DFT results

| crystal | symmetry | case | functional | bulk modulus K [GPa] | experimental value |
|---|---|---|---|---|---|
| Ta-W-Ti compound TaWTi₂ | Fm3̄m | - | DFT (PBEsol) | 180 | - |
| zirconium niobium carbide (ZrNbC₂) | Pmmn | 2/2 superlattice | MACE-MPA-0 (machine-learned potential) | 297 | - |
| periclase (MgO) | - | - | revPBE | 140 | bulk modulus = 162.8 GPa (rock salt, single crystal, 300 K, Brillouin light scattering with XRD) |
| Ag-Al compound AgAl₃ | Cmmm | - | DFT (PBEsol) | 93 | - |